Simulation summary

Within r²SCAN+U+rVV10, copper dichromate(110) surface (C2/c) is found to have a surface energy of 0.4 J/m².

Within r²SCAN+rVV10, ScZnCsS3(010) surface (Cmcm) is found to have a surface energy of 0.4 J/m².

Within r²SCAN+rVV10, AcCsO2(0001) surface (P63/mmc) is found to have a valence band maximum below the vacuum level of 2.1 eV.

Within HSE06, Ga2Li2GeS6 (Fdd2) is found to have a computed band gap Eg of 3.8 eV. Experimentally, Ga2Li2GeS6 (Fdd2) has a band gap of 3.72 eV (orthorhombic, 80 K).

Cs11La13N2S23 (Pm) was studied in r2SCAN, where its bulk modulus K equals 37 GPa.

Within HSE06, SnZn15Te16 (I-43m) is found to have a computed electronic band gap Eg with SOC included of 1.24 eV.

wurtzite-derived WZn3N4 was studied in HSE06, where its computed band gap Eg equals 3.9 eV. When it is measured, the band gap is 4.0 eV (powder, diffuse reflectance).

orthorhombic barium digermanide was studied in r2SCAN, where its volume equals 31 Å3/atom. As measured, BaGe2 (I41/amd) has a volume of 27.93 Å³/atom (diffraction).

CsRa2Nb3O10 (P4/mmm) was studied in r2SCAN, where its computed direct gap Eg^dir equals 2.31 eV.

Within r2SCAN, Al2Cd15Mg2Si6O32 (P-1) is found to have a ΔHf of -2.1 eV atom⁻¹.

Zinc at the indium position in indium oxybromide (Pmmn) was studied in r²SCAN+rVV10, against HSE06's band edges, where its acceptor level above the VBM equals 1.36 eV and its min(ET − EV, EC − ET) for the deepest defect level equals 1.36 eV.

Within r2SCAN, K5PS(10-10) surface (P63/mmc) (remark: on (10−10), next to K and P) is found to have a r²SCAN barrier height Eb for dissociative chemisorption of gaseous H2 of 0.09 eV, an ETS(H2 dissociation, r²SCAN) of 0.09 eV and a r²SCAN co-adsorption energy of adjacent H2 fragments of -0.45 eV.

Hydrogen in an interstitial position in ZnHoPO (P4/nmm) was studied in r²SCAN, against HSE06's band edges (remark: 4f levels left out), where its position of the defect's donor level below E_CBM equals 0.97 eV, its min(ET − EV, EC − ET) for the deepest defect level equals 0.97 eV and its acceptor level above the VBM equals 1.02 eV.

Within r2SCAN, Ge31As12 (R32) is found to have a total magnetic moment per atom of 0.0 Bohr magnetons per atom.

Within r²SCAN+rVV10, OsSrSi (P4/nmm) is found to have a volume of 23 Å3/atom.

Within HSE06, InPbCl3 (Pnma) is found to have a computed direct gap Eg^dir of 3.28 eV.